r2SCAN+rVV10 run on h-GaTe finished: calculated electronic band gap = 0.50 eV; vs observed: GaTe (P63/mmc): smallest direct gap 1.45 eV (film, optical transmission)
r2SCAN meta-GGA run on NdOs2Si2 (#139), (103) surface, Os-terminated, with Si beneath finished: work function Φ = 4.22 eV
r2SCAN+rVV10 run on C22H24N4NiO8 (#2), neutral point defect Va_C, under C-rich conditions, 2i site with fractional coordinates 0.24, 0.18, 0.36 finished: total magnetic moment change ΔM = 0.0 Bohr magnetons
r2SCAN with HSE06 band edges run on InGa3O6 (#2), point defect N_O, Wyckoff position 2i (0.46, 0.35, 0.93) finished: zero-phonon line (ZPL) for electron capture at q = 0 = 1.89 eV, relaxation energy for electron capture in charge state 0 = 0.97 eV, average phonon energy ⟨ħω⟩ for electron trapping at a defect of charge 0 = 57 meV, Huang–Rhys factor (lower bound) for electron capture in the 0 charge state = 16.9, classical electron capture barrier for charge state 0 = 0.22 eV, emission peak energy for radiative electron capture in charge state 0 = 0.92 eV